{"formula": "β-TeO2", "sg": "No. 61", "xc": "DD-r2SCANH with spin-orbit coupling", "calculated band gap [eV]": 4.08, "lab value": "optical gap = 3.7 eV (optical absorption)"}
{"formula": "Li2EuAu2", "sg": "No. 164", "xc": "PBE", "largest atomic moment [μB]": 6.73, "magnetisation [T]": 0.00, "size of the spin polarisation at Fermi level [%]": 0.0, "lead of parallel spins over the best other order [meV per magnetic atom]": -4}
{"formula": "B2 CsBr", "xc": "HSEsol", "magnetic moment [μB/atom]": 0.00}
{"formula": "NaNiRuF6", "sg": "No. 149", "xc": "r2SCAN+rVV10", "magnetic moment [μB/atom]": 0.00}
{"formula": "Th3NbSn4Ge", "sg": "No. 63", "xc": "r2SCAN", "magnetic moment [μB/atom]": 0.00}
{"formula": "TiVMn", "sg": "No. 74", "xc": "r2SCAN", "density [g/cm³]": 5.92, "energy above competing phases [meV/atom]": 12, "states at Fermi level [per eV per atom]": 0.41}
{"formula": "TlSc2O3Cl3", "sg": "P-3m1", "xc": "HSE06", "calculated band gap [eV]": 2.32}
{"formula": "CsMoF4", "sg": "C2", "xc": "r2SCAN", "largest atomic moment [μB]": 1.18, "magnetisation [T]": 0.00, "lead of parallel spins over the best other order [meV per magnetic atom]": -179}
{"formula": "Sr2B2O5", "sg": "No. 2", "xc": "DD-r2SCANH with spin-orbit coupling", "calculated band gap [eV]": 7.82}
{"formula": "SrSi6N8", "sg": "No. 44", "xc": "r2SCAN", "density [g/cm³]": 3.47, "energy above competing phases [meV/atom]": -4, "cohesive energy [eV/atom]": 5.84}
{"formula": "K2Mg2BiSb", "sg": "P4mm", "xc": "HSE06", "calculated band gap [eV]": 1.48}
{"formula": "Ba5Ga4Se10", "sg": "Fmm2", "xc": "r2SCAN+rVV10", "volume [Å³/atom]": 28.3}
{"formula": "Li3SbO4", "sg": "No. 65", "xc": "r2SCAN", "volume [Å³/atom]": 9.4, "lab value": "Li3SbO4 (P2/c): volume = 9.49 Å³/atom (293 K, diffraction)"}
{"formula": "VO", "sg": "No. 8", "xc": "r2SCAN+U", "density [g/cm³]": 5.53, "energy above competing phases [meV/atom]": 47, "lab value": "VO (rock salt, Fm-3m): density = 5.55 g/cm³ (298.15 K, highly defective lattice, about 15% below X-ray density, pyknometry)"}
{"formula": "Ra3Dy4O9", "sg": "No. 155", "xc": "HSE06", "remark": "4f levels left out", "calculated band gap [eV]": 4.33}
{"formula": "TaWSeS3", "sg": "No. 6", "xc": "r2SCAN+rVV10", "density [g/cm³]": 7.70, "energy above competing phases [meV/atom]": 11, "cohesive energy [eV/atom]": 5.76, "states at Fermi level [per eV per atom]": 0.34}
{"formula": "ZrTa2Os2Ir", "sg": "No. 74", "xc": "r2SCAN", "density [g/cm³]": 17.16, "energy above competing phases [meV/atom]": 97, "cohesive energy [eV/atom]": 8.00, "states at Fermi level [per eV per atom]": 0.64}
{"formula": "olivine-type LiCoPO4", "xc": "r2SCAN+U", "largest atomic moment [μB]": 2.62, "magnetisation [T]": 0.00, "lead of parallel spins over the best other order [meV per magnetic atom]": -9, "lab value": "ordered moment = 3.54 μB (olivine, orthorhombic, single crystal, for Co, 2 K, single-crystal neutron diffraction), saturation moment per atom = 0.5143 μB (olivine, orthorhombic, along b, pulsed-field magnetization)"}
{"formula": "KNiCl3", "sg": "No. 221", "xc": "r2SCAN+U+rVV10 fit to orders", "magnon bandwidth by the fit to orders [meV]": 140, "Curie-Weiss temperature by the fit to orders [K]": -649, "magnon speed by the fit to orders [km/s]": 58.7}
{"formula": "La2Pd3Zn14", "sg": "No. 166", "xc": "r2SCAN", "formation energy [eV/atom]": -0.43}
{"formula": "Cr2NiBe2", "sg": "No. 139", "xc": "r2SCAN", "bulk modulus [GPa]": 122}
{"formula": "CsVF3", "sg": "No. 194", "xc": "PBE+U", "magnetic moment [μB/atom]": 0.00}
{"formula": "MoSbSe2", "sg": "No. 156", "xc": "r2SCAN+rVV10", "volume [Å³/atom]": 29.1}
{"formula": "Ba2FeSnO6", "sg": "P4/mmm", "xc": "r2SCAN", "density [g/cm³]": 6.86, "energy above competing phases [meV/atom]": 52, "cohesive energy [eV/atom]": 5.22, "states at Fermi level [per eV per atom]": 0.03}
{"formula": "Mn2TiRuO6", "sg": "No. 146", "xc": "r2SCAN", "formation energy [eV/atom]": -2.15}
{"formula": "CaSnF6", "sg": "No. 148", "xc": "r2SCAN", "magnetic moment [μB/atom]": 0.00}
{"formula": "Lu2Hf5O13", "sg": "No. 1", "xc": "HSE06", "calculated band gap [eV]": 6.01}
{"formula": "Hf3(BO3)4", "sg": "R-3", "xc": "PBE", "density [g/cm³]": 5.21, "energy above competing phases [meV/atom]": 111, "cohesive energy [eV/atom]": 7.08}
{"formula": "VFeSb2", "sg": "No. 164", "xc": "r2SCAN", "volume [Å³/atom]": 19.8}
{"formula": "ThGeSi", "sg": "No. 187", "xc": "r2SCAN", "shear modulus [GPa]": 26, "Young's modulus [GPa]": 71}
{"formula": "FePd3", "sg": "No. 194", "xc": "PBE", "largest atomic moment [μB]": 3.34, "magnetisation [T]": 0.84, "size of the spin polarisation at Fermi level [%]": 43, "lead of parallel spins over the best other order [meV per magnetic atom]": 75, "lab value": "FePd3 (Cu3Au type, Pm-3m): saturation moment per atom = 1.09 μB (0 K, ordered state); FePd3 (Pm-3m): ordered moment = 2.86 μB (for Fe, ordered alloy, neutron diffraction)"}
{"formula": "KLi2As", "sg": "No. 166", "xc": "r2SCANh", "calculated least direct gap [eV]": 1.30, "density [g/cm³]": 2.25, "energy above competing phases [meV/atom]": 5}